rhombohedral BFO, Pt replacing Bi, 1/8 substitution
functional: HSE06
remark: doubtful
calculated widest band gap in the vicinity of the Fermi level: 1.365 eV
calculated highest occupied to lowest unoccupied eigenvalue gap: 1.104 eV
cell spin magnetic moment: 1 Bohr magnetons
largest atomic spin magnetic moment: 4.127 Bohr magnetons

AgLaSe₃Sr (Cmcm, no. 63)
functional: r2SCAN0
calculated widest band gap in the vicinity of the Fermi level: 3.405 eV
calculated highest occupied to lowest unoccupied eigenvalue gap: 3.405 eV

F₃KLi₂ (I4/mmm, no. 139), neutral vacancy on the F sublattice (4-fold site), 54-atom supercell
functional: LC-ωPBE
calculated widest band gap in the vicinity of the Fermi level: 7.248 eV
calculated highest occupied to lowest unoccupied eigenvalue gap: 7.093 eV
cell spin magnetic moment: 1 Bohr magnetons
largest atomic spin magnetic moment: 0.019 Bohr magnetons

chalcopyrite cadmium tin phosphide (I4̄2d, no. 122), Bi replacing P, 1/16 substitution
functional: DD-r2SCANH
calculated widest band gap in the vicinity of the Fermi level: 0.990 eV
calculated highest occupied to lowest unoccupied eigenvalue gap: 0.990 eV
observed: undoped CdSnP2 (I-42d): band gap = 1.2 eV

RbS₅Tl (Cm, no. 8), neutral vacancy on the S sublattice (site 1 of 3), 28-atom supercell
functional: r2SCAN+D3(BJ)-ATM
calculated widest band gap in the vicinity of the Fermi level: 1.644 eV
calculated highest occupied to lowest unoccupied eigenvalue gap: 1.644 eV

AsGa₄NP₂ (Pmm2, no. 25), C replacing As, 1/4 substitution
functional: HSE06
calculated widest band gap in the vicinity of the Fermi level: 0.994 eV
calculated highest occupied to lowest unoccupied eigenvalue gap: 0.000 eV

Ba₄O₁₀Ti₃ (Fmm2, no. 42), Se replacing O (site 3 of 4), 1/20 substitution
functional: HISS
calculated widest band gap in the vicinity of the Fermi level: 3.249 eV
calculated highest occupied to lowest unoccupied eigenvalue gap: 3.249 eV

Ga₆InP₇ (R3, no. 146), Al replacing Ga (site 1 of 2), 16.7% Al doping
functional: PBEsol+D3(BJ)
calculated widest band gap in the vicinity of the Fermi level: 1.600 eV
calculated highest occupied to lowest unoccupied eigenvalue gap: 1.600 eV

BiSbTe3 (R3m)
functional: r2SCAN+rVV10
calculated widest band gap in the vicinity of the Fermi level: 0.454 eV
calculated highest occupied to lowest unoccupied eigenvalue gap: 0.454 eV

Al₆As₃In₂Sb₅ (R3m, no. 160), Si replacing Sb (site 5 of 5), 1/15 substitution
functional: HSE06
calculated widest band gap in the vicinity of the Fermi level: 0.773 eV
calculated highest occupied to lowest unoccupied eigenvalue gap: 0.000 eV

monoclinic silver(I) carbonate, Fe replacing Ag, 1/12 substitution
functional: HSE06
remark: doubtful: the moment doesn't fit the electron count, so bands are partly filled on this k-mesh
calculated widest band gap in the vicinity of the Fermi level: 1.369 eV
calculated highest occupied to lowest unoccupied eigenvalue gap: 0.000 eV
cell spin magnetic moment: 3.5 Bohr magnetons
largest atomic spin magnetic moment: 3.513 Bohr magnetons
observed: undoped Ag2CO3 (monoclinic, P21/m): band gap = 2.5 eV

Mg2Cd4Hg2AsTe7 (P1), close pair
functional: HSE06
calculated widest band gap in the vicinity of the Fermi level: 1.340 eV
calculated highest occupied to lowest unoccupied eigenvalue gap: 0.000 eV

AlBInP₃ (P3m1, no. 156)
functional: HSE06
calculated widest band gap in the vicinity of the Fermi level: 1.070 eV
calculated highest occupied to lowest unoccupied eigenvalue gap: 1.070 eV

Mg₂N₃P (Cmc2₁, no. 36), Bi replacing P, 1/8 substitution
functional: HISS
calculated widest band gap in the vicinity of the Fermi level: 4.115 eV
calculated highest occupied to lowest unoccupied eigenvalue gap: 4.115 eV
observed: undoped Mg2N3P (Cmc21): band gap = 5.0 eV (powder, diffuse reflectance)

Cl₆InNa₃ (R3, no. 146)
functional: DD-RSH-CAM
calculated widest band gap in the vicinity of the Fermi level: 7.175 eV
calculated highest occupied to lowest unoccupied eigenvalue gap: 7.175 eV

Bi₆Ca₄O₁₃ (Amm2, no. 38)
functional: HSE06
calculated widest band gap in the vicinity of the Fermi level: 2.904 eV
calculated highest occupied to lowest unoccupied eigenvalue gap: 2.904 eV
observed: band gap = 2.82 eV (powder, diffuse reflectance)

Ba3SrTa2O9 (P-3m1)
functional: HISS
calculated widest band gap in the vicinity of the Fermi level: 5.815 eV
calculated highest occupied to lowest unoccupied eigenvalue gap: 5.815 eV

Li2O (Pnma), Re substituting for Li (3-fold site), 6.25% Re
functional: MN15
remark: doubtful
calculated widest band gap in the vicinity of the Fermi level: 4.483 eV
observed: undoped Li2O (Fm-3m): band gap = 8.0 eV (single crystal)

Cs₃IrO₄ (I4/mmm, no. 139), Rh replacing Ir, 1/4 substitution
functional: HSE06
remark: doubtful
calculated widest band gap in the vicinity of the Fermi level: 1.006 eV

La₂NbO₈Ta (P2, no. 3), Lu replacing La (site 1 of 2), 1/4 substitution
functional: HSE06
calculated widest band gap in the vicinity of the Fermi level: 5.085 eV
calculated highest occupied to lowest unoccupied eigenvalue gap: 5.085 eV

Al3B2P5 (R3m), neutral B vacancy (site 2 of 2), 30-atom cell
functional: HSE06
remark: doubtful: a hybrid seldom loses a moment, so this one has probably kept a false state from its start
calculated widest band gap in the vicinity of the Fermi level: 1.136 eV
calculated highest occupied to lowest unoccupied eigenvalue gap: 0.000 eV
cell spin magnetic moment: 0.000 Bohr magnetons
largest atomic spin magnetic moment: 0.002 Bohr magnetons

CdHgZn2Te4 (Pm)
functional: PBEsol
calculated widest band gap in the vicinity of the Fermi level: 0.371 eV
calculated highest occupied to lowest unoccupied eigenvalue gap: 0.371 eV

HfN₂OTi (I4mm, no. 107), vanadium replacing Ti, 1/5 substitution
functional: HSE06
remark: doubtful
calculated widest band gap in the vicinity of the Fermi level: 1.941 eV

CaNa₂O₄Zn₂ (C2/m, no. 12)
functional: HSE06
calculated widest band gap in the vicinity of the Fermi level: 3.421 eV
calculated highest occupied to lowest unoccupied eigenvalue gap: 3.421 eV